SnHg4S2Te3 in Cm by DFT-PBEsol -> formation energy -0.13 eV per atom
Zr2Ni2Sn in Cmmm, under biaxial strain of -0.75% in the (010) plane by DFT-PBEsol -> volume 17.0 Å³ per atom [experimental value: unstrained Zr2Ni2Sn (P4/mbm): volume 17.05 Å³/atom (diffraction)]
Y2PtAg in P4/mmm by DFT-PBEsol -> resistivity times mean free path, ρλ (mean over directions) 9.527 10⁻¹⁶ Ω m², resistivity times mean free path, ρλ (in the basal plane) 9.322 10⁻¹⁶ Ω m², resistivity times mean free path, ρλ (along c) 9.967 10⁻¹⁶ Ω m², Poisson's ratio (Hill average) 0.348, longitudinal speed of sound in a polycrystal 3.867 km/s, transverse speed of sound in a polycrystal 1.865 km/s
In5AsSb4 in I-4 by DFT-HSE06 (remark: doubtful: the gap is so narrow that the bands may be inverted) -> mean electron effective mass 0.02 electron masses
NbRh in P4/mmm, +2.4% shear strain between [100] and [001] by DFT-HSE06 -> theoretical band gap 0.00 eV [experimental value: unstrained NbRh (L1_0, P4/mmm): band gap 0 eV (a metal, no gap)]
MoRuNiAl in F-43m, in the TiRuNiAl lattice by PET-OMat-S (machine-learned potential) -> lowest optical phonon at the zone centre (negative if imaginary) 118.8 cm⁻¹
Pb6SSe3Te2 in C2/m by MS-PBEl -> theoretical band gap 0.53 eV
Cd2MgS2Te in P3m1 by DFT-HSE06 -> mean electron effective mass 0.18 electron masses
EuB2 in I4/mmm by DFT-r2SCAN (remark: not the ground state) -> density of states within about 0.2 eV of the Fermi level 0.945 states/eV per atom, mean Fermi velocity 3.161 10⁵ m/s, spin polarisation near the Fermi level 42.87 %, elastic constant C11 101.8 GPa, elastic constant C12 43.30 GPa, elastic constant C13 -3.82 GPa
Co2WAl in P4/mmm by DFT-PBEsol -> bulk modulus 250 GPa
MgScWO4 in Imma by DFT-PBEsol -> formation energy -2.52 eV per atom
ScGe2TaO6 in Amm2 by DFT-r2SCAN -> hole mass (harmonic mean over directions) 0.851 m_e, shear modulus (Hill average) 38.32 GPa, Young's modulus (Hill average) 102.8 GPa, Poisson's ratio (Hill average) 0.341, longitudinal speed of sound in a polycrystal 5.242 km/s
Mg2GeO4 in Fd-3m by DFT (LDA) -> mean electronic relative permittivity 3.348, long-wavelength refractive index (mean over directions) 1.830, birefringence (extraordinary less ordinary index) 0.000 [experimental value: refractive index 1.768 (spinel, at 589 nm)]
MgTa2Sn in P4/mmm by rMS-RPBEl -> volume 18.8 Å³ per atom
NiPt3 in Pm-3m, in the TaPt3 lattice by PBEsol+DMFT -> largest lasting moment of a d shell in the paramagnet 0.609 μB, largest instantaneous moment of a d shell 1.080 μB, mass enhancement of the quasiparticles 1.778
Ta6C3N in R3 by MACE-MPA-0 (machine-learned potential) (remark: without LO-TO splitting) -> highest zone-center phonon frequency 685 cm⁻¹
Cd4SnSe5 in I4/mmm, -1% uniaxial strain along [110] by DFT (LDA) -> density of states within about 0.2 eV of the Fermi level 0.195 states/eV per atom, energy relative to the unstrained cell 0.701 meV/atom, uniaxial stress, positive in tension -1.072 GPa
Li2MgZnSb2 in P-4m2 by mBJ -> hole mass (harmonic mean over directions) 0.248 m_e
Ga2STe2 in Imm2, at 2 GPa by HLE17 -> theoretical smallest direct gap 1.944 eV
MoW3O12 in Pm by HISS -> highest zone-centre vibration of the computed cell 1113 cm⁻¹
CaScLi2Ga2 in P-3m1 by DFT (LDA) -> volume 19.4 Å³ per atom
zinc-blende MgSe in F-43m, under biaxial strain of -1.5% in the (001) plane by DFT (LDA) (remark: without LO-TO splitting) -> highest zone-center phonon frequency 288 cm⁻¹
Mg2ScAg in P4mm, in the Mg2ScCu lattice by DFT-r2SCAN -> mean distance to the nearest neighbour 2.885 Å, mean distance from the Ag site to its 8 nearest neighbours 2.847 Å
Sr6AsN in C2/m, -2% [100] uniaxial strain by DFT-r2SCAN -> longest distance from N to its first shell of neighbours 2.684 Å, mean transverse strain 0.866 %
Cd2Zn2S3Se in Pmm2 by DFT-PBEsol -> transverse speed of sound in a polycrystal 2.185 km/s, elastic Debye temperature 258.5 K
Mo3W3Pt2 in R32 by EAM (force field) -> bulk modulus 301 GPa
La3LuS4 in Cmmm by DFT-HSE06 -> density of states within about 0.2 eV of the Fermi level 0.413 states/eV per atom
ScAgSe2 in C2/m by DFT-PBEsol -> transverse speed of sound in a polycrystal 2.009 km/s, elastic Debye temperature 237.2 K
Zr3SSe5 in P3m1 by r²SCAN+rVV10 -> volume 25.1 Å³ per atom
Cu5Ag3 in Amm2 by DFT-PBEsol (remark: without LO-TO splitting) -> highest zone-center phonon frequency 229 cm⁻¹
BaZnAsH in P3m1, in the BaZnPH lattice by TASK -> theoretical smallest direct gap 2.398 eV
GaAlAsSb in P3m1, P = 4 GPa by DFT-PBEsol -> volume 24.2 Å³ per atom